{"compound": "orthorhombic CsSnClI₂", "space_group": "Pmmm, No. 47", "system": "-1.5% uniaxial strain along [010]", "method": "revPBE", "volume [A^3/atom]": 46.5}
{"compound": "rhombohedral LaAlO₃", "experiment": "volume = 11.05 Å³/atom (diffraction)", "method": "DFT-PBEsol", "volume [A^3/atom]": 10.8}
{"compound": "trigonal ordered W₀.₂₅Mo₀.₇₅N", "space_group": "P3̄m1, No. 164", "system": "-2% biaxial strain in the (0001) plane", "method": "PET-OMAD-S (machine-learned potential)", "volume [A^3/atom]": 9.6}
{"compound": "PtNiSi2", "space_group": "Pmn21", "method": "PET-MAD-S 1.6 (machine-learned potential)", "volume [A^3/atom]": 13.6}
{"compound": "trigonal ordered Al₀.₅Ga₀.₅N", "space_group": "P3m1, No. 156", "method": "PBE+D3(BJ)", "volume [A^3/atom]": 10.3}
{"compound": "rhombohedral ZrNb₃N₄", "space_group": "R3̄m, No. 166", "system": "at 2 GPa", "method": "PET-OMAD-S (machine-learned potential)", "volume [A^3/atom]": 10.7}
{"compound": "rutile TiO₂", "space_group": "P4₂/mnm, No. 136", "system": "-1% uniaxial strain along [100]", "experiment": "unstrained TiO2 (P42/mnm): volume = 10.41 Å³/atom (diffraction)", "method": "CHGNet 0.3.0 (machine-learned potential)", "volume [A^3/atom]": 10.7}
{"compound": "Pb2CuCdO4", "space_group": "P4/mmm", "method": "MACE-MPA-0 (machine-learned potential)", "volume [A^3/atom]": 17.0}
{"compound": "trigonal TaMoC₂", "space_group": "P3̄m1, No. 164", "method": "DFT (LDA)", "volume [A^3/atom]": 10.7}
{"compound": "orthorhombic LiGe", "space_group": "Immm, No. 71", "experiment": "LiGe (I41/a): volume = 17.23 Å³/atom (293 K, diffraction)", "method": "AM05", "volume [A^3/atom]": 19.6}
{"compound": "tetragonal Sr₂RuNbO₆", "space_group": "I4/m, No. 87", "system": "+0.75% biaxial strain in the (001) plane", "method": "MACE-MPA-0 (machine-learned potential)", "volume [A^3/atom]": 13.2}
{"compound": "rhombohedral ZnBi₂SiO₆", "space_group": "R3, No. 146", "method": "DFT-PBE", "volume [A^3/atom]": 12.2}
{"compound": "tetragonal La₂MnCoPb₂", "space_group": "P4̄m2, No. 115", "method": "DFT-PBEsol", "volume [A^3/atom]": 24.9}
{"compound": "Ge2SbAuTe5", "space_group": "P3m1", "system": "+2% biaxial strain in the (0001) plane", "method": "rev-vdW-DF2", "volume [A^3/atom]": 28.0}
{"compound": "tetragonal ZrNbO₄", "space_group": "P4/mmm, No. 123", "method": "DFT-r2SCAN", "volume [A^3/atom]": 10.6}
{"compound": "tetragonal ordered Mg₀.₅Cd₀.₅Te", "space_group": "I4̄2d, No. 122", "system": "+2% uniaxial strain along [001]", "method": "DFT-PBE", "volume [A^3/atom]": 35.5}